Calculated properties

TiMoAl (P63/mmc) | DFT (PBEsol) | heat of formation: -0.27 eV per atom
Ba2SrSO6 (Fm-3m) | DFT (PBEsol) | heat of formation: -2.33 eV per atom
Cd2SnO4 (Pbam) | PET-OMat-S (machine-learned potential) | cell volume per atom: 13.3 Å3/atom [lab value: volume 12.51 Å³/atom (diffraction)]
NbRuFe4 (F-43m) | MACE-MPA-0 (machine-learned potential) | bulk modulus K: 153 GPa
ordered Ta0.25Nb1.75Mo (I4/mmm) | DFT (PBEsol) | cell volume per atom: 16.7 Å3/atom
BeZnSe2 (Cm) | r2SCAN meta-GGA | heat of formation: -0.87 eV per atom
Ti5NbC3 (P31m) | r2SCAN meta-GGA | density of states N(E) averaged over approximately E_F ± 0.2 eV: 0.797 states/eV per atom
NaBeBi (P63/mmc) | r2SCAN meta-GGA (remark: doubtful: two programs disagree under PBEsol) | lattice contribution to the c-axis thermal conductivity at room temperature: 1.041 W m-1 K-1
Ge3S2Te (P-3m1) | DFT (PBEsol) | Voigt–Reuss–Hill shear modulus: 49.11 GPa | E_VRH: 117.9 GPa | single-crystal elastic constant C11: 127.6 GPa | single-crystal elastic constant C12: 28.40 GPa | single-crystal elastic constant C13: 43.39 GPa | single-crystal elastic constant C33: 105.5 GPa
B3N2As (I-4m2), +1.5% uniaxial strain along [110] | DD-r2SCANH | calculated E_gap: 1.93 eV
MgLaPd2Al (I-4m2) | r2SCAN meta-GGA | density of states N(E) averaged over approximately E_F ± 0.2 eV: 0.537 states/eV per atom
AlBAsSb (R3m), at p = 2 GPa | TASK | density of states N(E) averaged over approximately E_F ± 0.2 eV: 0.229 states/eV per atom | avg. Fermi velocity v_F: 11.62 10⁵ m/s
TiPt2Se4Te2 (P-3m1), +2% strain along [11-20], no Poisson relaxation | r2SCAN+D3(BJ) | lowest zone-center optical phonon frequency (negative if imaginary): 24.45 cm⁻¹
BaV2O6 (Pbam) | HISS (remark: without LO-TO splitting) | highest phonon wavenumber at q = 0 (without LO–TO splitting): 1078 cm⁻¹
ordered Al0.25In0.75P0.25As0.25Sb0.5 (Cm) | r2SCAN meta-GGA | ρ_calc: 5.087 g/cm³ | ⟨d_NN⟩: 2.555 Å | a: 8.700 Å | unit-cell edge length b: 8.759 Å | unit cell dimension c: 7.546 Å | conventional unit cell angle β: 125.1 degrees
ordered Cd0.2Mg0.8S0.4Se0.6 (R3m) | r2SCAN-L | heat of formation: -1.31 eV per atom
Zr2Ir3Cd2 (R-3m) | r2SCAN meta-GGA (remark: without LO-TO splitting) | highest phonon wavenumber at q = 0 (without LO–TO splitting): 201 cm⁻¹
ordered Cd0.2Zn0.8Se0.8Te0.2 (R3m), at p = 2 GPa | CHGNet 0.3.0 (machine-learned potential) | lowest zone-center optical phonon frequency (negative if imaginary): 15.86 cm⁻¹
Sn2Ge3C (Imm2) | DFT (PBEsol) | heat of formation: 0.41 eV per atom
AlZr2Sn (I4/mmm) | r2SCAN-L | density of states N(E) averaged over approximately E_F ± 0.2 eV: 0.571 states/eV per atom | avg. Fermi velocity v_F: 5.749 10⁵ m/s
Na2BiSbSe4 (P2/m) | r2SCAN meta-GGA | calculated lowest direct bandgap: 1.327 eV
Ag2HgGeSe2Te2 (Fmm2), -1.5% uniaxial deformation along [100] | SG4 (remark: without LO-TO splitting) | highest phonon wavenumber at q = 0 (without LO–TO splitting): 243 cm⁻¹
Hf4MoPd (P4/mmm) | HSE06 hybrid DFT | calculated E_gap: 0.00 eV
ordered PbZnS1.5Te0.5 (Pm), at the lattice parameters of Pb2Cd2S3Te | DFT (PBEsol) | lowest zone-center optical phonon frequency (negative if imaginary): 31.55 cm⁻¹
Rb2Sr2AsSb (P4mm) | DFT (PBEsol) | directional harmonic mean hole mass ⟨1/m_h*⟩⁻¹: 0.946 mₑ | Voigt–Reuss–Hill shear modulus: 7.61 GPa | E_VRH: 19.93 GPa | single-crystal elastic constant C11: 33.82 GPa | single-crystal elastic constant C12: 3.64 GPa
TiGaSi (Cmcm), +1.6% uniaxial deformation along [010] | HSE06 hybrid DFT | density of states N(E) averaged over approximately E_F ± 0.2 eV: 0.368 states/eV per atom | strain energy per atom: 2.019 meV/atom | σ (uniaxial, tension positive): 2.561 GPa
ordered Cs0.5Rb0.5NaTiO3 (Amm2), +1.2% uniaxial deformation along [100] | MACE-MPA-0 (machine-learned potential) | strain energy per atom: 1.309 meV/atom | σ (uniaxial, tension positive): 2.167 GPa
LuZrTi2P2 (I4mm), +1.5% biaxial strain in (001), no Poisson relaxation | r2SCAN meta-GGA | lowest zone-center optical phonon frequency (negative if imaginary): 122.5 cm⁻¹
BaYPd2Al4 (Amm2) | rVV10 | cell volume per atom: 22.1 Å3/atom
Sc6Sn2SiTe3 (C2/m), at p = 1 GPa | r2SCAN meta-GGA | lowest zone-center optical phonon frequency (negative if imaginary): 75.84 cm⁻¹
CaLu2AlO (P4/mmm) | SevenNet-0 (machine-learned potential) | bulk modulus K: 87 GPa
GeBiSe3 (P-31m) | GW (G0W0@r2SCAN) | calculated E_gap: 1.04 eV